Simulation summary

| compound | space group | case | experimental value | theory | remark | result |
|---|---|---|---|---|---|---|
| W$_2$O$_3$Se$_3$ | Cmm2, no. 35 | - | - | DFT (PBEsol) | - | formation energy per atom -1.0 eV/atom |
| GaAl3O6 | R32 | R32 order with 38% unlike pairs | GaAl3O6 (alloy, R-3c): band gap 7.88 eV (film, XPS energy-loss onset) | HSE06@PBE | - | calculated E$_g$ 6.4 eV |
| TiVS$_4$ | P$\bar{3}$m1, no. 164 | at the lattice parameters of HfVS$_4$ | - | DFT (r2SCAN) | - | mean density of states in a window of roughly ±0.4 eV centred on E$_F$ 0.397 states/eV per atom; spin polarization P close to the Fermi level 73.84 %; maximum spin magnetic moment on a single atom 1.236 μ_B |
| NbW$_2$Mo | Pm, no. 6 | - | - | DFT (PBE) | - | mean density of states in a window of roughly ±0.2 eV centred on E$_F$ 0.427 states/eV per atom; ⟨v$_F$⟩ 7.438 10⁵ m/s; modulus of rigidity (Hill average) 115.0 GPa; Young's modulus E in the Hill approximation 300.6 GPa; Poisson's ratio (Hill) 0.306; polycrystalline longitudinal sound velocity 5.420 km/s |
| hcp iridium | - | at 5 GPa | Ir (Fm-3m) at ambient pressure: volume 14.15 Å³/atom (diffraction) | MEAM (force field) | - | atomic volume 14 A^3/atom |
| BaMgHfZrO$_6$ | Pmmm, no. 47 | - | - | SevenNet-l3i5 (machine-learned potential) | - | atomic volume 14 A^3/atom |
| Na$_2$PtO$_2$ | Immm, no. 71 | uniaxial strain ∥ [001]: +1% | - | hybrid DFT (HSE06) | doubtful: the k-points may have missed a band edge, or a crossing of bands | calculated E$_g$ 3.1 eV |
| WMoSe$_2$Te$_2$ | P3m1, no. 156 | - | - | HSE06@PBE | - | calculated E$_g$ 0.6 eV |
| MgFeO$_2$ | R$\bar{3}$m, no. 166 | +3% axial strain along [1$\bar{1}$00] at fixed cross-section | - | DFT (PBE) | - | average nearest-neighbor distance ⟨d$_{NN}$⟩ 2.131 Å; shortest Mg nearest-neighbour distance 2.111 Å; distance from Mg to its farthest first-shell neighbor 2.148 Å |
| V$_3$TiS$_4$Se$_4$ | P$\bar{6}$m2, no. 187 | - | - | PBE+D3(BJ) | - | net spin moment 0.2 μB per atom |
| Mg$_3$SeTe$_2$ | P3m1, no. 156 | - | - | HSE06@PBE | - | calculated E$_g$ 2.6 eV |
| Ga$_2$AlAs$_3$ | Cm, no. 8 | uniaxial strain ∥ [100]: -1% | - | DFT (PBE) | - | atomic volume 24 A^3/atom |
| ZrWO$_5$ | Pm, no. 6 | - | - | HSEsol | - | calculated direct gap E$_g$,dir 2.104 eV |
| WTi$_3$Si$_4$ | Pm, no. 6 | at 5 GPa | - | DFT (PBE) | - | unit-cell edge length a 4.920 Å; b 3.656 Å; cell length c 6.334 Å; density ρ 6.412 g cm⁻³; average nearest-neighbor distance ⟨d$_{NN}$⟩ 2.454 Å; shortest Ti nearest-neighbour distance 2.511 Å |
| Ge3S2Se4 | - | sheet | - | DFT (PBEsol) | doubtful | work function φ 5.5 eV |
| Mo$_3$SnS$_4$Se$_4$ | Pmm2, no. 25 | under biaxial strain of -2.25% in the (010) plane, other dimensions fixed | - | PBE+D3(BJ) | doubtful | strain-induced change in total energy 12.01 meV per atom |
| CdSiMoO6 | P312 | - | - | TPSS | doubtful: it includes the strain energy of another functional's geometry | formation energy per atom -2.0 eV/atom |
| W$_2$SeTe$_3$ | P$\bar{3}$m1, no. 164 | P$\bar{3}$m1 chemical order, 20% hetero-pairs | - | optB88-vdW | doubtful: it includes the strain energy of another functional's geometry | formation energy per atom -0.1 eV/atom |
| LaPt3B | P6/mmm | +0.8% biaxial strain in the (0001) plane | - | DFT (r2SCAN) | - | atomic volume 18 A^3/atom |
| La2FeP2Se | P-6m2 | - | - | MACE-MPA-0 (machine-learned potential) | - | C$_{11}$ 52.99 GPa; C$_{12}$ 30.49 GPa; C$_{13}$ 36.91 GPa; C$_{33}$ 102.0 GPa; C$_{44}$ -11.49 GPa |
| Sc4AlN5 | R-3m | - | - | DFT (PBEsol) | - | formation energy per atom -1.9 eV/atom |
| HgInAlTe$_4$ | I$\bar{4}$, no. 82 | uniaxial strain ∥ [110]: +2.4% | - | PBE+D3 | - | calculated direct gap E$_g$,dir 1.124 eV |
| anti-CdI2-type tantalum hemicarbide | - | - | - | RPBE | - | mean density of states in a window of roughly ±0.2 eV centred on E$_F$ 0.229 states/eV per atom; ⟨v$_F$⟩ 4.539 10⁵ m/s |
| lithium gallium oxide (LiGaO$_2$) | Cmmm, no. 65 | - | - | DFT (PBE) | without LO-TO splitting | highest Γ-point phonon frequency 627 cm-1 |
| TaNb4As5 | C2/m | - | - | optB88-vdW | - | mean density of states in a window of roughly ±0.2 eV centred on E$_F$ 0.636 states/eV per atom |
| Ir8GeSi7 | Cm | - | - | DFT (PBEsol) | - | formation energy per atom -0.7 eV/atom |
| ilmenite-type MnSnO3 | R-3 | -0.75% uniaxial strain along [1-100] | - | DFT (PBEsol) | - | mean ε$_{trans}$ 0.291 % |
| Cr2MoO9 | Cmmm | - | - | DFT-LDA | - | net spin moment 0.0 μB per atom |
| InB$_2$N$_3$ | - | atomically thin sheet | - | hybrid DFT (HSE06) | - | calculated direct gap E$_g$,dir 4.397 eV |
| TaMo$_3$C$_4$ | Pm$\bar{3}$m, no. 221 | at the lattice parameters of TaTi$_3$C$_4$ | - | DFT (PBE) | - | mean density of states in a window of roughly ±0.2 eV centred on E$_F$ 0.542 states/eV per atom; modulus of rigidity (Hill average) 178.5 GPa; Young's modulus E in the Hill approximation 458.5 GPa; C$_{11}$ 710.3 GPa; C$_{12}$ 175.5 GPa; C$_{44}$ 135.5 GPa |
| Cd$_2$ZnSeTe$_2$ | P3m1, no. 156 | - | - | DFT (PBE) | - | atomic volume 31 A^3/atom |
| AgPd$_6$AuSn$_4$ | P$\bar{3}$m1, no. 164 | - | - | PET-MAD-S 1.6 (machine-learned potential) | - | modulus of rigidity (Hill average) 23.31 GPa; Young's modulus E in the Hill approximation 65.57 GPa; C$_{11}$ 169.8 GPa; C$_{12}$ 107.9 GPa; C$_{13}$ 79.13 GPa; C$_{33}$ 181.8 GPa |